Simulation summary

With r2SCAN meta-GGA, we obtain for monoclinic Ti$_2$VPd$_8$(100) (No. 12) (film 13.1 angstroms in thickness) (remark: doubtful: it includes the strain energy of another functional's geometry) a specific surface energy of 2.11 J m-2.
With DFT (PBEsol), we obtain for the (110) surface of Ta8V (I4/mmm) (13.8 Å film) a near-Fermi-level density of states (DOS, window half-width ≈ 0.2 eV) of 1.271 states/eV per atom.
With r2SCAN meta-GGA, we obtain for monoclinic MgSbSe$_2$I (No. 12) a theoretical minimum direct band gap of 1.577 eV.
With DFT (PBEsol), we obtain for tetragonal ZrPt$_6$Ag (No. 123) a near-Fermi-level density of states (DOS, window half-width ≈ 0.4 eV) of 0.787 states/eV per atom.
With DFT (PBEsol), we obtain for the (001) surface of orthorhombic yttrium sesquitelluride (Y$_2$Te$_3$) (No. 70) (film 19.3 angstroms in thickness) an EA of 4.25 eV.
Calculations on orthorhombic MnCo$_2$Ga$_8$ (No. 65) with HSE06 hybrid DFT yield a net magnetic moment μ of 0.35 μB/atom.
Calculations on triclinic MgCd$_2$Te$_2$Se (No. 1) with r2SCAN meta-GGA yield a ΔE$_f$ of -0.80 eV/atom.
With GAM, we obtain for cubic Sr$_4$TaTi$_3$O$_{12}$ (No. 229) a near-Fermi-level density of states (DOS, window half-width ≈ 0.4 eV) of 0.184 states/eV per atom.
Calculations on Se$_{\mathrm{N}}$ (site 1 of 2) in cubic magnesium nitride (Mg$_3$N$_2$) (No. 206) (1 out of 16) with rev-vdW-DF2 yield a theoretical largest energy gap near the Fermi level of 1.509 eV and a theoretical occupied-unoccupied gap of 0.000 eV. As measured, undoped Mg3N2 (Ia-3) has a band gap of 2.8 eV.
Calculations on tetragonal In$_2$CuGa (No. 123) with HSE06 hybrid DFT (remark: doubtful: it includes the strain energy of another functional's geometry) yield a mixing energy relative to In$_3$Ga and Cu$_3$Ga in the Pm$\bar{3}$m structure of 143.8 meV/atom.
Calculations on a nanosheet of ordered HfPtS$_{1.5}$Se$_{2.5}$ with DFT (PBEsol) (remark: doubtful) yield an EA of 4.88 eV.
Calculations on hexagonal YH$_3$O$_3$(0001) (No. 176) (film 8.7 angstroms in thickness) with DFT-LDA yield a specific surface energy of 1.03 J m-2.
Calculations on monoclinic PdSnS$_4$ (No. 10) with HSE12s yield a theoretical minimum direct band gap of 1.589 eV.
Calculations on tetragonal Pb$_3$Sn$_2$S$_3$Se$_2$(110) (No. 107) (film 5.9 angstroms in thickness) with HSE06 hybrid DFT yield a theoretical E$_{gap}$ of 1.96 eV.
Calculations on orthorhombic Ta$_2$NbWS$_8$ (No. 25) with r²SCAN+D3(BJ) yield an a of 3.288 angstrom, a b of 12.24 angstrom and a lattice parameter c of 5.705 angstrom.
With r²SCAN+D3(BJ), we obtain for a sheet of W2ReS3Se3 (Cm) (2 layers) a near-Fermi-level density of states (DOS, window half-width ≈ 0.2 eV) of 0.449 states/eV per atom.